Simulation summary

According to PBE+U, Li3Fe4NiO8 (space group C2/m) has a net magnetic moment of 0.4 μB/atom.
At the DFT-LDA level, TiTaNbN$_{3}$ (titanium tantalum niobium nitride) (space group Pmm2, No. 25) ([001] axis strained by +2%, remaining dimensions unchanged) shows a density of states within about 0.4 eV of the Fermi level of 0.436 states/eV per atom.
According to r²SCAN+D3(BJ)+SOC, NaCl-type MgTe (ε_[111] = -2%, uniaxial) has an energy relative to the unstrained cell of 2.783 meV/atom and a uniaxial stress, positive in tension of -1.724 GPa.
According to MACE-MPA-0 (machine-learned potential), CdCuSSe (space group Pmm2) has a lowest optical phonon at the zone centre (negative if imaginary) of 60.62 cm⁻¹.
According to DFT (PBEsol), Ga1 Na1 O4 Si1 (space group I2$_{1}$2$_{1}$2$_{1}$, No. 24) (P = 3 GPa) has a hole mass (harmonic mean over directions) of 3.324 m_e.
At the DFT (PBEsol) level, PbZn$_{4}$Se$_{5}$ (lead zinc selenide) (space group R3m, No. 160) shows a hole mass (harmonic mean over directions) of 0.421 m_e.
According to DFT (PBE), a sheet of WSnTe$_{4}$ (tungsten tin telluride) has a work function of 4.7 eV.
At the r2SCAN meta-GGA level, a sheet of Ge (remark: doubtful) shows a work function of 4.9 eV.
According to PBE0@PBE, InGaN$_{2}$ (indium gallium nitride) (space group P3m1, No. 156) (ε_[11$\bar{2}$0] = -3%, uniaxial) has a calculated smallest direct gap of 1.863 eV. In the lab, In0.5Ga0.5N (alloy, wurtzite, P63mc) shows a band gap of 1.75 eV (film, 295 K, optical absorption).
According to SevenNet-0 (machine-learned potential), IrPt$_{2}$NiSi$_{4}$ (iridium platinum nickel silicide) (space group Pm, No. 6) has a lowest optical phonon at the zone centre (negative if imaginary) of 46.99 cm⁻¹.
At the mBJ level, Ge3 N8 Si2 Sn1 (space group Pm, No. 6) (ε_[100] = +1.6%, uniaxial) (remark: doubtful) shows a hole mass (harmonic mean over directions) of 2.027 m_e.
At the r2SCAN meta-GGA level, ScNbO$_{4}$ (scandium niobium oxide) (space group P$\bar{4}$m2, No. 115) (remark: doubtful) shows a mean electron effective mass of 0.68 m_e.
At the GFN1-xTB (tight binding) level, Ga7N2P3As2 (space group Imm2) shows a bulk modulus of 70 GPa.
At the PBE+D3(BJ) level, B4 In2 N3 P3 (space group Amm2, No. 38) (P = 2 GPa) shows a volume of 14 Å³/atom.
According to DFT (PBEsol), TaWTi2Si4 (space group Pmm2) (-1% biaxial strain in the (100) plane) has a density of states within about 0.2 eV of the Fermi level of 0.440 states/eV per atom, an energy relative to the unstrained cell of 2.528 meV/atom and a mean in-plane stress, positive in tension of -2.554 GPa.
According to EAM (force field), Co2PtPd (space group P4mm) (-3.6% biaxial strain in the (110) plane) has a volume of 13 Å³/atom.
According to DFT (PBEsol), C1 Ge5 (space group P2/m, No. 10) has a mean distance from the C site to its 4 nearest neighbours of 2.113 Å.
According to DFT (PBEsol), InSb (indium antimonide) has a shear modulus (Hill average) of 20.10 GPa, a Young's modulus (Hill average) of 52.11 GPa, an elastic constant C11 of 60.46 GPa, an elastic constant C12 of 33.65 GPa, an elastic constant C44 of 26.37 GPa and a Poisson's ratio (Hill average) of 0.296. When it is measured, the shear modulus is 23 GPa (isotropic average), the Young's modulus is 61.9 GPa (zincblende, isotropic polycrystal average), the C11 is 66.08 GPa, the C12 is 35.31 GPa, the C44 is 30.2 GPa (ZnS type, single crystal, adiabatic) and the Poisson's ratio is 0.27 (sphalerite).
At the DFT (PBEsol) level, cubic SrTiO3 (space group Pm-3m) (started as Pm-3m) shows a shear modulus (Hill average) of 117.4 GPa, a Young's modulus (Hill average) of 290.6 GPa, an elastic constant C11 of 348.5 GPa, an elastic constant C12 of 103.0 GPa and an elastic constant C44 of 114.0 GPa. In the lab, it shows a shear modulus of 117 GPa (cubic perovskite), a Young's modulus of 285 GPa, a C11 of 318 GPa (single crystal), a C12 of 100.64 GPa (cubic, single crystal, 298 K) and a C44 of 125 GPa (cubic perovskite, resonant ultrasound spectroscopy).
According to DFT (PBE), CdZn$_{4}$Se$_{5}$ (cadmium zinc selenide) (space group I$\bar{4}$m2, No. 119) (+2.4% (001) biaxial strain) has a hole mass (harmonic mean over directions) of 0.194 m_e, an energy relative to the unstrained cell of 5.185 meV/atom and a mean in-plane stress, positive in tension of 1.460 GPa.
At the SevenNet-0 (machine-learned potential) level, intermetallic Co$_{3}$NiCu (space group R3m, No. 160) ([0001] axis strained by +1.6%, remaining dimensions unchanged) shows an energy relative to the unstrained cell of 2.562 meV/atom and a uniaxial stress, positive in tension of 4.543 GPa.
According to PET-OMat-S (machine-learned potential), LiMnVF$_{6}$ (lithium manganese vanadium fluoride) (space group P4$_{2}$nm, No. 102) (-1.5% (110) biaxial strain) has an energy relative to the unstrained cell of 2.697 meV/atom and a mean in-plane stress, positive in tension of -2.438 GPa.
According to DFT (PBEsol), MgAgCu (space group Imma) has a density of states within about 0.2 eV of the Fermi level of 0.392 states/eV per atom.
At the r2SCAN meta-GGA level, Hf$_{3}$ZrO$_{8}$ (hafnium zirconium oxide) (space group P1, No. 1) ((001) in-plane biaxial strain of +1.5%, no out-of-plane cell relaxation) shows a mean distance to the nearest neighbour of 2.072 Å, a shortest distance from Hf to its first shell of neighbours of 2.038 Å and a longest distance from Hf to its first shell of neighbours of 2.296 Å.